{"compound": "trigonal PdNiSi", "space_group": "P31m, No. 157", "system": "tin-on-silicon substitution (SnSi) (next to 3 Ni and 6 Pd), 1 in 9", "method": "LDA", "density of states within about 0.4 eV of the Fermi level [states/eV per atom]": 0.235}
{"compound": "B11 TiCu", "experiment": "formation enthalpy -19.2 kJ/mol, or -0.0995 eV/atom (powder, high-temperature calorimetry)", "method": "PBE", "remark": "doubtful: it includes the strain energy of another functional's geometry", "formation energy [eV/atom]": -0.13}
{"compound": "trigonal ordered Sc0.5Ga0.5N", "space_group": "P3m1, No. 156", "system": "(11-20) face, 8.4 Å film", "method": "LDA", "remark": "doubtful: it includes the strain energy of another functional's geometry", "surface energy [J/m2]": 1.60}
{"compound": "beta-germanium nitride", "system": "(0001) face, 4.6 Å film", "method": "PBEsol", "calculated band gap [eV]": 0.47}
{"compound": "hexagonal RbC8 (rubidium graphite)", "space_group": "P6/mmm, No. 191", "system": "(10-10) face, 12.9 Å film", "method": "PBE", "mean distance to the nearest neighbour [Å]": 1.625, "distance between the film's outermost nuclei [Å]": 13.87, "shortest distance between two atoms [Å]": 1.433}
{"compound": "orthorhombic MgSn3O4", "space_group": "Pmm2, No. 25", "method": "LDA", "bulk modulus [GPa]": 38}
{"compound": "tetragonal hafnium oxide", "experiment": "HfO2 (P21/c): volume 11.53 Å³/atom (diffraction)", "method": "PBE", "volume [Å³/atom]": 11.2}
{"compound": "alpha-TiCl3", "space_group": "R-3", "experiment": "formation enthalpy -691 kJ/mol, or -1.79 eV/atom (α, BiI3 type)", "method": "LDA", "formation energy [eV/atom]": -1.89}
{"compound": "hexagonal KRb2Ti3P3Br6", "space_group": "P-62m, No. 189", "method": "SevenNet-l3i5 (machine-learned potential)", "shear modulus (Hill average) [GPa]": 9.71, "Young's modulus (Hill average) [GPa]": 26.72, "highest zone-centre vibration of the computed cell [cm⁻¹]": 305.5, "energy of mixing from RbTiPBr2 and KTiPBr2 in the P-6m2 structure [meV/atom]": 1.118, "Poisson's ratio (Hill average)": 0.376}
{"compound": "triclinic Bi3Sb3SeTe8", "space_group": "P1, No. 1", "system": "neutral selenium-on-tellurium antisite (SeTe) (site 1 of 8), 30-atom cell", "method": "HSE06", "remark": "doubtful: differences from other cells or methods may come from unequal k-meshes, smearings or other settings", "calculated widest gap near the Fermi level [eV]": 0.342, "calculated gap between filled and empty levels [eV]": 0.342}
{"compound": "tetragonal ordered Hf0.5Ti0.5N", "space_group": "P4/mmm, No. 123", "method": "BLYP", "density of states within about 0.2 eV of the Fermi level [states/eV per atom]": 0.415, "mean Fermi velocity [10⁵ m/s]": 7.186}
{"compound": "zinc-blende indium antimonide", "space_group": "F-43m, No. 216", "system": "neutral indium monovacancy (VIn), 32-atom cell", "method": "RPBE", "calculated gap between filled and empty levels [eV]": 0.000}